Simulation summary

In the lab, MnFe2Si (Fm-3m) shows a saturation moment per atom of 0.575 μB (saturation magnetization). When MnFe2Si [Fm-3m] is calculated with HSE06 hybrid DFT, the magnetization M is 1.89 μB per atom.

When Rh2CoFe5 [No. 139] (-2.25% biaxial strain in the (001) plane, other dimensions held) is calculated with GGA-PBEsol, the magnetization M is 2.17 μB per atom.

When AlCr2N [No. 194] is calculated with AM05+SOC, the magnetization M is 0.63 μB per atom.

We ran LDA (VWN) on AuEu2Ge [No. 225] (+1.5% shear strain between [001] and [110]) and found that its magnetization M is 3.37 μB per atom.

We ran WC on CdMoF6 [R-3] (+0.8% biaxial strain in the (0001) plane) and found that its magnetization M is 0.25 μB per atom.

We ran r2SCAN meta-GGA on Pd3RhNi [Cm] and found that its magnetization M is 0.67 μB per atom.

When Ni2CoRu5 [No. 139] (at 16 GPa) is calculated with r2SCAN+SOC, the magnetization M is 0.26 μB per atom.

We ran r2SCAN meta-GGA on Mn2CuAu3 [Cmmm] (+3.6% shear strain between [001] and [100]) and found that its magnetization M is 0.00 μB per atom.

We ran r2SCAN meta-GGA on MnB4 [No. 58] (+2.25% uniaxial strain along [100]) and found that its magnetization M is 0.13 μB per atom.

Measurements on FeBiO3 (perovskite) find a saturation moment per atom of 0.01 μB (in a saturating field, 5 K, weak ferromagnetism of canted antiferromagnet, epitaxial film, SQUID magnetometry). We ran DFT-LDA on α-FeBiO3 (+2.25% shear strain between [1-100] and [0001]) and found that its magnetization M is 0.00 μB per atom.

When Al2Hg2FeMn3 [No. 69] (on the lattice of Mn3FeZn2Al2) is calculated with optPBE-vdW, the magnetization M is 1.19 μB per atom.

When Ni2CrS4 [No. 2] (on the lattice of CrV2S4) is calculated with HSE06 hybrid DFT, the magnetization M is 0.43 μB per atom.